DFT results

## H3NO6Sr2 [No. 189]
MACE-MPA-0 (machine-learned potential) results
volume: 11.8 Å³ per atom
measured: volume 11.20 Å³/atom (293 K, diffraction)

## Cu2SSe [No. 156], +0.75% uniaxial strain along [0001]
MACE-MPA-0 (machine-learned potential) results
energy difference ΔE with respect to the unstrained lattice: 0.353 meV per atom
axial stress under uniaxial loading (tensile positive): 0.804 GPa

## CSi4Sn [No. 156], +0.8% biaxial strain in the (0001) plane
r2SCAN results
strain perpendicular to the (0001) plane: -0.310 %

## TiAuLi2 [P4/mmm]
PET-OMat-S (machine-learned potential) results
elastic stiffness coefficient c44: 38.83 GPa
Poisson's ratio (Voigt–Reuss–Hill average): 0.322

## Al-V-Mo compound Al2V3Mo3 [No. 25]
PET-OMat-S (machine-learned potential) results
Voigt–Reuss–Hill shear modulus: 64.01 GPa
modulus of elasticity (Hill average): 171.7 GPa

## strontium copper tungsten oxide Sr2CuWO6 [No. 225]
r2SCAN results
net spin moment: 0.10 Bohr magnetons per atom

## K2SnTe3 [Cmce]
PET-OMAD-S (machine-learned potential) results
volume: 35.0 Å³ per atom
measured: volume 36.01 Å³/atom (170 K, diffraction)

## SSeSn2 [No. 123], on the lattice of Cd2SSe
PBE results
remark: without LO-TO splitting
highest Γ-point phonon frequency: 146 cm-1

## Ga4N3P [No. 215]
HSE06 results
theoretical Eg^dir: 0.723 eV

## In3Te4 [R-3m], +2.4% biaxial strain in the (0001) plane
LDA results
volume: 30.0 Å³ per atom

## w-BN [P63mc], -3% uniaxial strain along [0001]
r2SCAN results
remark: without LO-TO splitting
highest Γ-point phonon frequency: 1169 cm-1
measured: unstrained BN (hexagonal, AA' stacking, P63/mmc): highest zone-centre phonon 1366 cm⁻¹ (Raman spectroscopy)

## Ti-Ag compound Ti2Ag [No. 139], -1.5% uniaxial strain along [110]
LDA results
theoretical band gap: 0.00 eV

## wurtzite BeTe, +1.5% biaxial strain in the (0001) plane
GFN1-xTB (tight binding) results
energy difference ΔE with respect to the unstrained lattice: 6.298 meV per atom
half-trace of the in-plane stress tensor (compression negative): 3.062 GPa

## BaK2MgO8P2 [No. 164], -1.5% biaxial strain in the (0001) plane, other dimensions held
PET-OMat-S+D3(BJ) (machine-learned potential) results
energy difference ΔE with respect to the unstrained lattice: 4.510 meV per atom
half-trace of the in-plane stress tensor (compression negative): -3.752 GPa

## La2ScAlO6 [R-3], +2% biaxial strain in the (0001) plane, other dimensions held
PBE results
theoretical band gap: 4.19 eV

## tin titanium carbide SnTiC2 [No. 166]
PBEsol results
electronic density of states near the Fermi level (within about 0.2 eV): 0.212 states/eV per atom
mean carrier speed at the Fermi energy: 5.123 10⁵ m/s

## Mg-Al-Bi compound Mg10AlBi [No. 5]
vdW-DF-C09 results
volume: 22.7 Å³ per atom

## yttrium niobium oxide YNbO4 [No. 4], -0.8% biaxial strain in the (100) plane
HSE06@PBE results
theoretical Eg^dir: 4.796 eV
measured: unstrained YNbO4 (C2/c): band gap 4.1 eV

## Te [No. 12]
optB88-vdW results
volume: 34.1 Å³ per atom
measured: Te (P3221): volume 33.77 Å³/atom (diffraction)

## rock-salt CaSe [Fm-3m], +2.4% uniaxial strain along [111]
PBEsol results
unit-cell edge length a: 5.898 Å
mass density: 3.856 g cm⁻³
mean NN distance: 2.949 Å
minimum distance from Ca to its nearest neighbors: 2.949 Å
first-shell Ca bond distance (max.): 2.949 Å
avg. transverse strain εT: -0.637 %
measured: unstrained CaSe (cubic, Fm-3m): density 3.8 g/cm³ (298 K); unstrained CaSe (rocksalt, Fm-3m): a = 5.91 Å

## hafnium titanium nitride HfTi3N2 [No. 31], +1.2% biaxial strain in the (001) plane
r2SCAN results
theoretical band gap: 0.00 eV

## hafnium titanium sulfide HfTiS4 [No. 115]
r2SCAN results
unit-cell edge length a: 4.292 Å
c-axis length: 6.322 Å
mass density: 5.055 g cm⁻³
mean NN distance: 2.462 Å

## Cu2GePSb [No. 99]
PET-MAD-S 1.6 (machine-learned potential) results
E_form: 0.16 eV per atom

## Bi2GeSb2Te7 [No. 156], +2% biaxial strain in the (0001) plane
rev-vdW-DF2 results
energy difference ΔE with respect to the unstrained lattice: 5.212 meV per atom
half-trace of the in-plane stress tensor (compression negative): 1.265 GPa